DFT results

tetragonal RbInTe2 in I4/mcm was studied in PBE, where its net magnetic moment equals 0.00 μB/atom. tetragonal iron(III) antimonate (FeSbO4) in I41md was studied in r2SCAN+U, where its bulk modulus equals 206 GPa. delafossite cuprous chromite was studied in r2SCAN+U, where its formation energy equals -1.75 eV/atom. In the lab, it shows a formation enthalpy of -670.8 kJ/mol (delafossite 3R, powder, 298 K, third-law analysis of literature emf data with measured heat capacity). CsGeIBr2 in P4/mmm was studied in HSE06, where its calculated least direct gap equals 0.68 eV. Within r2SCANh, LiNbO3-type ZnTiO3 in R3c is found to have a volume of 10.2 Å³/atom. Within r2SCAN, monoclinic KHg2InO4 in P2/m is found to have a formation energy of -1.07 eV/atom. tetragonal Li2TiAg3 in P4/nmm was studied in r2SCAN, where its formation energy equals -0.07 eV/atom. tetragonal BiCdO2I in P4mm was studied in HSE06, where its calculated band gap equals 2.63 eV. As measured, BiCdO2I (alloy, I4/mmm) has a band gap of 2.52 eV (nanostructure, optical absorption edge). orthorhombic HfCrSi in Pnma (without spin polarization) was studied in r2SCAN, where its volume equals 15.0 Å³/atom. tetragonal CsKAu2S4 in P4/mbm was studied in r2SCAN, where its density equals 5.24 g/cm³, its energy above competing phases equals 16 meV/atom and its cohesive energy equals 3.22 eV/atom. monoclinic Li2V(PO4)F2 in C2 was studied in r2SCAN+U, where its formation energy equals -2.82 eV/atom. Within r2SCAN0, coesite (silicon dioxide) is found to have a calculated least direct gap of 9.19 eV, a density of 2.94 g/cm³ and an energy above competing phases of 15 meV/atom. As measured, it has a density of 2270 kg/m³ (α tridymite). As measured, SiO2 (P42/mnm) has an optical gap of 8.75 eV (single crystal, 290 K, optical absorption threshold). Within r2SCAN+rVV10, orthorhombic VFe3Ni4 in Fmmm is found to have a net magnetic moment of 1.12 μB/atom. tetragonal potassium aluminum tetrafluoride (KAlF4) in P4/mmm was studied in r2SCAN, where its net magnetic moment equals 0.00 μB/atom. Within r2SCANh, LiZnAl3P4 in P-42m is found to have a formation energy of -0.69 eV/atom. tetragonal CsMnAs in P4/nmm was studied in r2SCAN+rVV10, where its volume equals 28.2 Å³/atom. Within r2SCAN, Mn4RhSb4 in P63/mmc is found to have a formation energy of -0.25 eV/atom. trigonal RbLiSb2O6 in P-31m was studied in HSE06, where its calculated band gap equals 4.91 eV. rhombohedral titanium tribromide (TiBr3) in R-3c (double counting: following, kelvin: 600) was studied in PBEsol+DMFT at 600 K, paramagnetic, where its paramagnet's gap by DMFT equals 0.0 eV, its paramagnet's largest lasting local moment along one axis by DMFT equals 1.0 μB and its largest instantaneous local moment along one axis by DMFT equals 1.46 μB. Within r2SCAN0, trigonal lithium strontium aluminum fluoride (LiSrAlF6) in P312 is found to have a net magnetic moment of 0.00 μB/atom. Within r2SCAN, hexagonal ScZrAu2Si2 in P-6m2 is found to have a density of 9.26 g/cm³, a cohesive energy of 5.02 eV/atom and a states at Fermi level of 0.39 per eV per atom. trigonal BaCd2Sb2 in P-3m1 (temperature: 300) was studied in Boltzmann equation in PET-MAD, on a structure that the potential relaxed and DFT didn't, where its mean lattice thermal conductivity at 300 K by the Boltzmann equation in a learned potential equals 2.29 W/(m K), its lattice thermal conductivity in its best direction at 300 K by the Boltzmann equation in a learned potential equals 2.59 W/(m K), its lattice thermal conductivity in its worst direction at 300 K by the Boltzmann equation in a learned potential equals 1.67 W/(m K), its ratio of the best direction's lattice thermal conductivity to the worst's at 300 K by the Boltzmann equation in a learned potential equals 1.55, its mean lattice thermal conductivity with one isotope of each element at 300 K by the Boltzmann equation in a learned potential equals 2.30 W/(m K) and its mean width of the phonons, as a share of their frequency, at 300 K by the Boltzmann equation in a learned potential equals 2.8 %. Li2MnFeO4 in P-1 was studied in r2SCAN+U, where its largest atomic moment equals 3.93 μB, its magnetisation equals 0.00 T and its lead of parallel spins over the best other order equals -83.4 meV per magnetic atom. TiV2B2 in Pmc21 was studied in r2SCAN, where its energy above competing phases equals 35 meV/atom and its states at Fermi level equals 0.50 per eV per atom. triclinic NaLi5B2N4 in P-1 was studied in HSE06, where its calculated least direct gap equals 4.49 eV and its density equals 1.83 g/cm³. orthorhombic Eu2RhIr in Amm2 was studied in PBE, where its formation energy equals -0.38 eV/atom. Within PBE, orthorhombic Ti2MnCo3Sb3 in Imm2 is found to have a formation energy of -0.43 eV/atom. Within r2SCAN+rVV10, RbS in Pbam is found to have a calculated band gap of 1.99 eV. tetragonal PbVO4 in I41/a was studied in r2SCAN+U, where its density equals 7.13 g/cm³, its energy above competing phases equals 75 meV/atom and its states at Fermi level equals 0.19 per eV per atom. orthorhombic tetrasodium orthosilicate (Na4SiO4) in Fddd was studied in a learned potential, on a structure that the potential relaxed and DFT didn't, where its volume by a learned potential, on a structure that it relaxed and DFT didn't equals 12.96 Å³ per atom, its formation energy by a learned potential, on a structure that it relaxed and DFT didn't equals -2.354 eV per atom and its energy above rivals by a learned potential, on a structure that it relaxed and DFT didn't equals 25 meV per atom. In experiments on Na4SiO4 (P-1), the volume is 12.71 Å³/atom (diffraction) and the formation enthalpy is -2083 kJ/mol (298 K). Within HSE06, orthorhombic lithium orthoniobate (Li3NbO4) in Pmn21 is found to have a volume of 11.2 Å³/atom. When Li3NbO4 (C2/m) is measured, the volume is 9.39 Å³/atom (20 K, diffraction). SbNH3Cl7 in P1 was studied in r2SCAN, where its net magnetic moment equals 0.00 μB/atom.